Computed values

When Mn2PtAl3 (space group Pmmm) (spins 90° spiral) is calculated with HSE06 hybrid DFT, the calculated bandgap is 0.00 eV.

When C28H30O2S2 (space group P-1) (at 3 GPa) is calculated with HSE06+D3(BJ) (remark: doubtful: the cell isn't fully relaxed), the calculated bandgap is 1.23 eV.

We ran r2SCAN meta-GGA on NaCl-type HgTe and found that its a-axis length is 6.097 Å, its density ρ is 9.617 g/cm³, its avg. NN distance rNN is 3.049 Å, its shortest Hg–X distance (X in the first shell) is 3.049 Å and its longest Hg bond length in the first coordination shell is 3.049 Å. Experimentally, HgTe (zincblende, F-43m) has a density of 8.076 g/cm³ (300 K).

We ran DFT-LDA on orthorhombic GaVO4 (space group Pnc2, No. 30) (remark: doubtful: it includes the strain energy of another functional's geometry) and found that its heat of formation is -2.41 eV atom⁻¹.

When RbMg4Bi3 (space group P4/mmm) is calculated with DFT (PBEsol) (remark: without LO-TO splitting), the ω_max(Γ) is 256 cm⁻¹.

When orthorhombic LaMoN3 (space group Ama2, No. 40) (using the YMoN3 cell parameters) is calculated with r2SCAN meta-GGA, the onset of the high-absorption region (α ≥ 10/μm) is 2.361 eV, the reflectance R at λ = 589 nm is 29.73 %, the refractive index at a wavelength of 589 nm is 3.390, the absorption index k at 589 nm is 0.161, the refractive index at a wavelength of 193 nm is 1.975 and the absorption index k at 193 nm is 1.585.

We ran rMGGAC on Na2CdGeO4 (space group I-4) and found that its orientationally averaged effective hole mass (harmonic average) is 3.035 m0.

We ran DFT (PBEsol) on orthorhombic ZnGeN2 (space group Pna21, No. 33) (+2.25% uniaxial deformation along [100], cell otherwise fixed) and found that its electron effective mass is 0.17 m0.

We ran OFR2 on tetragonal FeCo3Al4 (space group P4/mmm, No. 123) and found that its average DOS within approximately ±0.2 eV of the Fermi level is 0.462 states/eV per atom, its spin polarization near the Fermi level is -35.72 % and its maximum site-projected spin moment is 0.364 Bohr magnetons.

When orthorhombic Zr2AgAuZn4 (space group Amm2, No. 38) is calculated with r2SCAN meta-GGA, the average DOS within approximately ±0.2 eV of the Fermi level is 0.446 states/eV per atom.

When Fe2Co3Pt (space group P-3m1) (-1.2% uniaxial strain along [0001]) is calculated with DFT (PBEsol), the atomic volume is 11.5 Å3/atom.

We ran r2SCAN meta-GGA on orthorhombic BaSi2 (space group Pnma, No. 62) and found that its atomic volume is 29.5 Å3/atom. When BaSi2 (Pnma) is measured, the volume is 29.03 Å³/atom (diffraction).

When rhombohedral In2Al5P5Sb2 (space group R3m, No. 160) is calculated with DFT (PBEsol), the atomic volume is 24.2 Å3/atom.

When tetragonal KrF2 (space group P42/mnm, No. 136) (at 4 GPa) is calculated with r2SCAN+D4, the H − H(I4/mmm) is 50.37 meV/atom.

We ran PBEsol+DMFT on tetragonal TiCu2Zn (space group P4/mmm, No. 123) and found that its largest screened d-shell local moment in the paramagnetic phase is 0.382 Bohr magnetons, its largest instantaneous d-shell magnetic moment is 1.708 Bohr magnetons and its m*/m_band is 1.276.

We ran PET-OMAD-S+D3(BJ) (machine-learned potential) on rhombohedral K4CdAs2 (space group R-3m, No. 166) and found that its modulus of rigidity (Hill average) is 7.20 GPa, its Hill-averaged Young's modulus is 19.04 GPa, its C11 is 30.14 GPa, its C12 is 10.77 GPa, its C13 is 9.89 GPa and its C33 is 39.24 GPa.